Simulation summary

HSE06+D3 gives Cl (elemental chlorine) (space group Cmce, no. 64) (under 6 GPa) a calculated band gap of 4.09 eV.
DD-PBE0 gives Rb₂NaLaF₆ (space group I4/m, tetragonal) a calculated band gap of 11.56 eV.
Experimentally, C8H22N2O20 (P-1) at ambient pressure has an optical gap of 4.01 eV. r²SCAN+D3(BJ) predicts that C$_8$H$_{22}$N$_2$O$_{20}$ (space group P$\bar{1}$, no. 2) (under 1.5 GPa) (remark: doubtful: the cell's symmetry or starting geometry may have kept it from a lower structure) has a calculated band gap of 3.50 eV.
PBEsol gives Cs$_2$SrTe$_2$O$_8$ (space group R$\bar{3}$m, no. 166) (lattice fixed to that of Cs$_2$SrSe$_2$O$_8$) a calculated band gap of 2.81 eV.
HSE12 predicts that Au$_5$In (space group P2/m, no. 10) has a calculated band gap of 0.00 eV.
PBEsol+D3(BJ) gives AuHg$_2$GaTe$_4$ (space group I$\bar{4}$2m, no. 121) a calculated band gap of 0.00 eV.
PBEsol gives Ta$_4$Cr$_3$C$_7$ (space group R3, no. 146) (120-degree spin ordering) a calculated band gap of 0.00 eV.
HSEsol gives Cs$_2$NaVClF$_5$ (space group I4mm, no. 107) (↑↓↑↓ spin stacking of (110) planes) a calculated band gap of 3.48 eV.
HSE06 gives In$_2$Ga$_2$ZnCuO$_8$ (space group Pm, no. 6) (under uniaxial strain of -2% in the [010] direction) a calculated band gap of 1.91 eV.
HSE12 predicts that CsAuSe$_2$ (space group P4/mbm, no. 127) (under 2 GPa) has a calculated band gap of 1.98 eV.
HSE06 predicts that HfPtS$_2$Se$_2$ (space group Cm, no. 8) has a calculated band gap of 0.93 eV.
HSE06 gives La$_2$NiAl$_4$Ge$_2$ (space group I4/mmm, no. 139) (+2.4% equibiaxial strain in (100)) a calculated band gap of 0.00 eV.
rev-vdW-DF2 gives AlGa$_3$Te$_3$Se (space group Cm, no. 8) (remark: doubtful: it relaxed to a cell whose proportions differ from the given one's by over 8%) a calculated band gap of 0.49 eV.
As measured, unstrained CdSnP2 (chalcopyrite, I-42d) has a band gap of 1.17 eV (298 K, direct). PBEsol predicts that cadmium tin diphosphide chalcopyrite (+2% equibiaxial strain in (100)) has a calculated band gap of 0.24 eV.
HSE12 predicts that SbPTe (space group P4/nmm, no. 129) has a calculated band gap of 0.00 eV.
r2SCAN gives NiAg2Cu2Ir2 (space group P1) (P1 order with 46% unlike pairs) a calculated band gap of 0.00 eV.
LDA gives MnVSe$_3$ (space group P2$_1$/m, no. 11) (+2.25% equibiaxial strain in (001)) a calculated band gap of 0.00 eV.
PBEsol+DMFT predicts that ordered VS$_{0.8}$Se$_{1.2}$ (space group P3m1, no. 156) (under uniaxial strain of -3.6% in the [1$\bar{1}$00] direction) has a calculated band gap of 0.00 eV.
HSE06 gives CrVF$_6$ (space group R$\bar{3}$, no. 148) a calculated band gap of 3.69 eV.
HSE06 gives Zn$_2$MgWO$_6$ (space group P2$_1$/c, no. 14) a calculated band gap of 4.12 eV.
LC-ωPBE predicts that Cu$_2$GaVS$_4$ (space group I$\bar{4}$, no. 82) has a calculated band gap of 6.81 eV.
When unstrained CdSnO3 (ilmenite, R-3) is measured, the band gap is 3.07 eV. PBEsol gives CdSnO$_3$ (cadmium metastannate) (space group R$\bar{3}$, no. 148) (lattice fixed to that of MgSnO$_3$) a calculated band gap of 1.72 eV.
HSE06 predicts that GaAl$_6$NAs$_6$ (space group Cm, no. 8) (under uniaxial strain of +2.4% in the [100] direction) has a calculated band gap of 0.91 eV.
optB88-vdW gives Hf3Mn2Pd (space group P4/mmm) a calculated band gap of 0.00 eV.